DFT results

HSE06 hybrid DFT gives EuCuScTe$_{3}$ in Cmcm a net spin moment of 1.2 μB/atom.
r2SCAN meta-GGA gives YScSe$_{3}$ in Pnma an elastic shear modulus of 32 GPa and a Young's modulus of elasticity of 84 GPa.
rev-vdW-DF2 predicts that BeSnF$_{4}$ in P4/n has a calculated difference between the minimum direct gap and the fundamental band gap of the freestanding monolayer of 0.00 eV, an ionisation energy of a free-standing layer of 6.71 eV, a vacuum potential step across an isolated monolayer of 0.00 eV, a calculated band gap shift of the free-standing single layer relative to the bulk of 1.01 eV and a net sheet magnetisation of a free-standing layer of 0 μB per nm².
r2SCAN meta-GGA predicts that Sr$_{2}$Co$_{2}$O$_{5}$ in Cc has a maximum magnetic moment on an individual atom of 2.84 Bohr magnetons and a spontaneous magnetization of 0.77 T. Experiment gives SrCoO2.5 (Ima2) an ordered moment of 3.12 μB (for Co, give or take 0.13, the larger of two, on the octahedral site, at 10 K, by neutron diffraction, on a powder).
RPBE predicts that Na$_{2}$In$_{2}$GeS$_{6}$ in I$\bar{4}$2d (compare: mixture) has a V$_{RPBE}$ of 29.10 A^3/atom and an E$_{form}$ (GGA-RPBE) of -0.721 eV atom⁻¹. When Na2In2GeS6 (Cc) is measured, the volume is 25.07 Å³/atom (293 K, diffraction).
r2SCAN meta-GGA gives Mn7PoO12 in Im-3 (remark: the magnetic order is undecided) a maximum magnetic moment on an individual atom of 3.82 Bohr magnetons, a spontaneous magnetization of 1.18 T, a magnitude of the spin polarization at the Fermi level of 100 % and a ferromagnetic stabilization energy relative to the lowest competing magnetic order of -2 meV per magnetic atom.
r2SCAN+U+rVV10 predicts that MnBr in R$\bar{3}$m has a formation energy from the elements of -0.7 eV atom⁻¹.
HSE06+D3 predicts that BiCuSeBr$_{2}$ in Pnma has a calculated smallest direct gap of 1.34 eV, a calculated band gap in the presence of spin-orbit coupling of 0.99 eV, a theoretical density of 7.06 g/cm^3 and an E$_{hull}$ (compound itself excluded from the hull) of 9 meV atom⁻¹.
r2SCAN meta-GGA gives TlBe$_{2}$F$_{5}$ in P4$_{1}$32 a volume per atom of 14 A^3/atom. Measurements on TlBe2F5 (P2/c) find a volume of 14.79 Å³/atom (diffraction).
r2SCAN meta-GGA predicts that CaCoN in P2$_{1}$/c (remark: the magnetic order is undecided) has a net spin moment of 0.0 μB/atom.
r2SCAN linear response, mean field predicts that Fe$_{3}$Cl$_{8}$ in P1 (transition: Curie) has a Curie temperature T$_{C}$ in the mean-field approximation (linear-response method) of 239 K.
HSE06 hybrid DFT predicts that double perovskite Ba2CdWO6 in Fm-3m has a calculated smallest direct gap of 4.74 eV.
DFT (PBE) predicts that Ni3CuAl2 in P-3m1 has a formation energy from the elements of -0.5 eV atom⁻¹.
DFT (PBEsol) gives Pt$_{5}$RhO$_{8}$ in P$\bar{4}$m2 a formation energy from the elements of -0.5 eV atom⁻¹.
r2SCAN meta-GGA gives Ba2PbFeO6 in I4mm a maximum magnetic moment on an individual atom of 3.04 Bohr magnetons, a spontaneous magnetization of 0.00 T and a ferromagnetic stabilization energy relative to the lowest competing magnetic order of -24.4 meV per magnetic atom.
PET-MAD, Reuss's bound at 300 K (on a structure that the potential relaxed and DFT didn't) predicts that Ba(OH)$_{2}$·H$_{2}$O in Pm has a MLIP-predicted bulk modulus (Reuss average) at 300 K of 37 GPa.
r2SCAN meta-GGA gives KLaTe$_{2}$ in R$\bar{3}$m a calculated energy band gap of 2.0 eV.
r2SCAN+U gives Ce$_{3}$U$_{2}$O$_{8}$N$_{2}$ in C2/m (remark: the magnetic order is undecided) a maximum magnetic moment on an individual atom of 0.85 Bohr magnetons and a magnitude of the spin polarization at the Fermi level of 100 %.
r2SCAN+rVV10 predicts that Cs$_{3}$NiO$_{4}$ in P2$_{1}$/m has a calculated energy band gap of 0.8 eV.
HSE06 hybrid DFT gives Sm3GaO6 in Cmc21 a theoretical density of 7.20 g/cm^3 and an E$_{hull}$ (compound itself excluded from the hull) of -13 meV atom⁻¹.
r2SCAN meta-GGA gives ZrMoSi in Pnma a volume per atom of 17 A^3/atom.
r2SCAN meta-GGA predicts that BaAl$_{2}$S$_{4}$ in Cccm has a net spin moment of 0.0 μB/atom.
r2SCAN+U gives MnSiF$_{6}$ in P$\bar{3}$1c a calculated smallest direct gap of 5.85 eV.
G0W0@r2SCAN gives Cs2LiYBr6 in Fm-3m a min. E$_{g}$^dir (G0W0, r2SCAN start) of 6.92 eV and a difference between the direct and fundamental band gaps (G0W0 from r2SCAN) of 0.00 eV. In the lab, it shows a band gap of 5.7 eV.
HSE06 hybrid DFT predicts that CuPt-ordered GaSb$_{0.5}$As$_{0.5}$ in R3m has a calculated smallest direct gap of 0.10 eV. Measurements on GaSb0.5As0.5 (alloy, F-43m) find a band gap of 0.81 eV.
HSEsol predicts that BaCuScSe$_{3}$ in P2$_{1}$/m has a calculated energy band gap of 1.2 eV.
HSE06 hybrid DFT predicts that Ba$_{4}$NI$_{5}$ in I222 has a calculated smallest direct gap of 3.18 eV.
r2SCAN+U gives VSbO$_{4}$ in I4$_{1}$md a theoretical density of 5.94 g/cm^3 and an E$_{hull}$ (compound itself excluded from the hull) of -20 meV atom⁻¹. Experiment gives VSbO4 (P42/mnm) a density of 5980 kg/m³, or 5.98 g/cm³.
r2SCAN meta-GGA gives La$_{2}$Ti$_{3}$O$_{9}$ in P4/mmm a volume per atom of 13 A^3/atom.
r2SCAN meta-GGA gives Sc2Zr3Ge3B in P63/mcm a formation energy from the elements of -0.9 eV atom⁻¹.
PET-MAD, harmonic (on a structure that the potential relaxed and DFT didn't) predicts that TaB$_{3}$ in C2/m has a lowest Γ-point optical phonon frequency from a machine-learned potential (negative if imaginary) of 114 cm⁻¹, a highest Γ-point phonon frequency without LO-TO splitting (machine-learning potential) of 930 cm⁻¹, a lowest cell-doubling zone-boundary phonon frequency (MLIP, imaginary modes shown as negative) of 34 cm⁻¹, a wavenumber of the largest imaginary mode from a machine-learned force field (written as negative, 0 if absent) of 0 cm⁻¹, a highest phonon frequency from a machine-learned interatomic potential of 932 cm⁻¹ and an average vibrational frequency calculated with a machine-learned force field of 504 cm⁻¹.
r2SCAN meta-GGA gives CsPdAgAs2 in P21/m a volume per atom of 30 A^3/atom.